PBEsol gives TaW2Mo [Pmmm] a heat of formation of -0.11 eV atom⁻¹.

optB88-vdW predicts that WRe3O12 [Pmm2] (remark: doubtful: it includes the strain energy of another functional's geometry) has a heat of formation of -1.81 eV atom⁻¹.

PBE predicts that ZrTiGe4O12 [C2] has a heat of formation of -2.11 eV atom⁻¹.

LDA predicts that SnGe3SSe3 [Pm] (remark: doubtful: it includes the strain energy of another functional's geometry) has a heat of formation of -0.28 eV atom⁻¹.

PET-OMAD-S (machine-learned potential) predicts that ordered InP0.75As0.25 [Amm2] has a heat of formation of -0.20 eV atom⁻¹.

PBE gives W2PtNi [C2/m] a heat of formation of 0.06 eV atom⁻¹.

LDA predicts that ScPbPI2 [P-6m2] (remark: doubtful: it includes the strain energy of another functional's geometry) has a heat of formation of -0.61 eV atom⁻¹.

PBE gives ordered InTe0.5S0.5 [R-3m] a heat of formation of -0.31 eV atom⁻¹.

PBE predicts that HfZr3S8 [I-42m] has a heat of formation of -1.35 eV atom⁻¹.

PBE predicts that MnFe4Pt5 [P2/m] (remark: not the ground state; doubtful: it includes the strain energy of another functional's geometry) has a heat of formation of -0.23 eV atom⁻¹.

PBE predicts that Zr2Co2AsSb [R3m] has a heat of formation of -0.80 eV atom⁻¹.

SCAN gives In3AgSn [Cm] (remark: doubtful: it includes the strain energy of another functional's geometry) a heat of formation of 0.07 eV atom⁻¹.

PW91 predicts that magnesium metatitanate [R3m] (remark: doubtful: it includes the strain energy of another functional's geometry) has a heat of formation of -2.70 eV atom⁻¹. In experiments on MgTiO3 (R-3), the formation enthalpy is -1570 kJ/mol (298 K, Kubaschewski's thermochemical tables).

LDA predicts that TaMnPtAl [F-43m] has a heat of formation of -0.40 eV atom⁻¹.

PBE+D3 gives ordered In0.5Ga0.5S [P-6m2] a heat of formation of -0.67 eV atom⁻¹.

r²SCAN predicts that Sr2ZrTiO6 [I4/m] has a heat of formation of -3.51 eV atom⁻¹.

rSCAN gives CaSrAl7Ge [P4mm] (remark: doubtful: it includes the strain energy of another functional's geometry) a heat of formation of -0.28 eV atom⁻¹.

r2SCAN+rVV10 predicts that TiWC [P3m1] (remark: doubtful: it includes the strain energy of another functional's geometry) has a heat of formation of -0.55 eV atom⁻¹.

optB88-vdW predicts that ScPb2SbO6 [P4/mmm] (remark: doubtful: it includes the strain energy of another functional's geometry) has a heat of formation of -1.97 eV atom⁻¹.

LDA predicts that TaSbO5 [I4mm] has a heat of formation of -2.19 eV atom⁻¹.

PBEsol gives FeTi [Pm-3m] a heat of formation of -0.48 eV atom⁻¹. Experimentally, it has a formation enthalpy of -45 kJ/mol, or -0.2332 eV/atom (298 K, solution calorimetry in liquid Al).

PBEsol predicts that K6CdCl8 [Fm-3m] (remark: doubtful: it includes the strain energy of another functional's geometry) has a heat of formation of -1.82 eV atom⁻¹.

rSCAN predicts that WRh3 [P63/mmc] has a heat of formation of -0.27 eV atom⁻¹.

r²SCAN gives Zr4C3N [R-3m] (remark: doubtful: it includes the strain energy of another functional's geometry) a heat of formation of -1.34 eV atom⁻¹.

PBE predicts that Ni4AlAs3 [P-3m1] (P-3m1 order with 25% unlike pairs) (remark: doubtful: it includes the strain energy of another functional's geometry) has a heat of formation of -0.31 eV atom⁻¹.

PBE gives Pb2HfZrO6 [P4/mmm] a heat of formation of -2.51 eV atom⁻¹.

PBE predicts that LaVMo2 [P2/m] (remark: doubtful: it includes the strain energy of another functional's geometry) has a heat of formation of 0.51 eV atom⁻¹.

LAK gives a nanosheet of HfSn2S6 (remark: doubtful: it includes the strain energy of another functional's geometry) a heat of formation of -0.90 eV atom⁻¹.

rev-vdW-DF2 predicts that PbGe3Se4 [Pm] has a heat of formation of -0.30 eV atom⁻¹.

r²SCAN gives YInF6 [P4/mmm] a heat of formation of -3.57 eV atom⁻¹.

PET-OMAD-S (machine-learned potential) gives SbGaAl2N4 [P-42m] a heat of formation of -0.46 eV atom⁻¹.

PBE predicts that MgSc2FeSn3 [Pnma] has a heat of formation of -0.27 eV atom⁻¹.